First-principles data

| compound | space group | functional | volume [Å³/atom] | measured |
|---|---|---|---|---|
| Zn<sub>16</sub>Ti<sub>16</sub>O<sub>47</sub>Se | P1, no. 1 | r2SCANh | 10.4 | - |
| Y<sub>16</sub>Hf<sub>15</sub>AsO<sub>56</sub> | R-3m, no. 166 | r2SCAN | 12.9 | - |
| ZnGaON | Pca2<sub>1</sub>, no. 29 | r2SCAN+rVV10 | 11.5 | - |
| In<sub>2</sub>Se<sub>2</sub>S | I4<sub>1</sub>md, no. 109 | r2SCAN | 34.0 | - |
| Cu<sub>2</sub>B<sub>2</sub>SeS<sub>3</sub> | C2, no. 5 | HSE06 | 14.8 | - |
| hexagonal vanadium disilicide | - | PBEsol | 12.4 | volume 12.82 Å³/atom (diffraction) |
| La<sub>3</sub>Cu<sub>2</sub>In<sub>3</sub> | Cmcm, no. 63 | r2SCAN+rVV10 | 25.7 | - |
| zirconium nickel stannide | P6<sub>3</sub>mc, no. 186 | r2SCAN | 18.5 | ZrNiSn (F-43m): volume 18.91 Å³/atom (diffraction) |
| chalcopyrite CdSiAs2 | I-42d | r2SCAN | 23.9 | - |
| Sr5W3O14 | Aea2 | r2SCAN | 14.3 | - |
| Ca<sub>2</sub>Al<sub>2</sub>Ge<sub>3</sub> | C2/m, no. 12 | r2SCAN | 23.6 | - |
| Ba<sub>2</sub>Sn<sub>3</sub>S<sub>8</sub> | Pc, no. 7 | HSE06 | 30.6 | - |